DFT results

WPI (space group P-6m2) was studied in rev-vdW-DF2, where its atomic volume equals 20.4 Å³ per atom.

Within GGA-PBEsol, Cd2STe (space group P3m1) is found to have a mass per unit volume of 5.447 g/cm^3, a ⟨dNN⟩ of 2.600 Å, a length of lattice vector a of 4.352 Å, a lattice constant c of 7.147 Å and a mean distance d_avg of the 4 nearest atoms from the Cd site of 2.676 Å.

Within HSE06@PBE, Al2LuLaO6 (space group Imm2) is found to have a calculated band gap of 6.54 eV.

Within rSCAN, 4H-Si (space group P63/mmc) (+3% biaxial strain in the (11-20) plane, other dimensions held) is found to have a calculated smallest valence-to-conduction band gap at the same k-point of 1.213 eV. Measurements on unstrained Si (phase not stated) find a smallest direct gap of 3.4 eV (4.2 K, at the Γ point).

Sn3CaBa2O9 (space group P-3m1) was studied in GGA-PBEsol, where its me* equals 0.18 m_0.

Al3O4 (space group Imma) (at a pressure of 3 GPa) was studied in r²SCAN, where its average DOS within approximately ±0.4 eV of the Fermi level equals 0.174 states/eV per atom.

selenium (space group Pm-3m) was studied in PBE+D3(BJ), where its atomic volume equals 21.8 Å³ per atom. Experiment gives Se (P21/c) a volume of 29.25 Å³/atom (150 K, diffraction).

zinc-blende boron phosphide (space group F-43m) ((001) biaxial strain, ε∥ = +3%, ε⊥ = 0) was studied in GW (G0W0@PBE), where its calculated band gap equals 1.57 eV. Experiment gives unstrained BP (zinc blende, F-43m) a band gap of 2.0 eV.

A sheet of aluminum chloride was studied in HSE06@PBE, where its electron affinity χ equals 1.97 eV.

Bi7Sb (space group R3m) (+2% uniaxial strain along [0001], other dimensions held) was studied in BLYP (remark: doubtful: it relaxed to a cell whose proportions differ from the given one's by over 8%), where its ΔE vs. the undeformed cell equals 0.607 meV per atom and its uniaxial stress (tension positive) equals 0.204 GPa.

Within PET-MAD-S 1.6 (machine-learned potential), Ga2Au2SeTe3 (space group Fmm2) (remark: doubtful: it relaxed to a cell whose proportions differ from the given one's by over 8%) is found to have a lowest Γ-point phonon frequency excluding acoustic modes (imaginary reported as negative) of -58.14 1/cm.

Within GGA-PBEsol, ZnTaScAs (space group Pmmn) is found to have an atomic volume of 18.2 Å³ per atom.

Within MACE-MPA-0 (machine-learned potential), GaInAs2 (space group P-4m2) (in the unit cell of InGaSb2) is found to have an elastic tensor component C44 of 26.93 GPa, a Poisson's ratio (Voigt–Reuss–Hill average) of 0.113, a longitudinal sound velocity vl (polycrystalline) of 3.459 km/s, a transverse elastic wave velocity in the polycrystal of 2.286 km/s and a θD from elastic constants of 232.5 K.

CuAg2Co (space group Pmm2) ((001) plane strained biaxially by -3%) was studied in GGA-PBEsol, where its magnetization M equals 0.39 μB/atom.

Within PET-MAD-S 1.6 (machine-learned potential), SiGe (space group P3m1) ((10-10) plane strained biaxially by +1%) is found to have a ΔE vs. the undeformed cell of 2.412 meV per atom and a ⟨σ∥⟩ (tension positive) of 1.659 GPa.

Within r²SCAN, β-Sn3N4 (space group P63/m) is found to have an elastic tensor component C33 of 274.2 GPa and an elastic tensor component C44 of 35.82 GPa.

Within GFN1-xTB (tight binding), SnSi4Ge5 (space group I-4) (remark: without LO-TO splitting) is found to have a highest Γ-point phonon frequency of 341 1/cm.

Within BLYP, IrNi5MoW (space group Amm2) (remark: doubtful: it includes the strain energy of another functional's geometry) is found to have a formation energy per atom of -0.08 eV per atom.

barium vanadium sulfide (space group P6_3/mmc) (shear strain of +1.5% between the [0001] and [1-100] directions) was studied in GGA-PBEsol, where its magnetization M equals 0.14 μB/atom.

half-Heusler lithium zinc phosphide was studied in PBE+D3, where its atomic volume equals 15.3 Å³ per atom. Experimentally, LiZnP (F-43m) has a volume of 16.08 Å³/atom (diffraction).

Within PET-OMat-S+D3(BJ) (machine-learned potential), BiSn2ScO6 (space group Imm2) ((001) plane strained biaxially by -1.5%) is found to have a ΔE vs. the undeformed cell of 4.440 meV per atom and a ⟨σ∥⟩ (tension positive) of -3.151 GPa.

AlPtW6 (space group P-4m2) was studied in EAM (force field), where its elastic tensor component C44 equals 102.6 GPa.

Within LDA, MnFe2Ni5 (space group C222) is found to have a magnetization M of 1.37 μB/atom.

Within PBEsol+D3(BJ), Hg5Se4Te (space group I-4m2) is found to have a calculated band gap of 0.00 eV.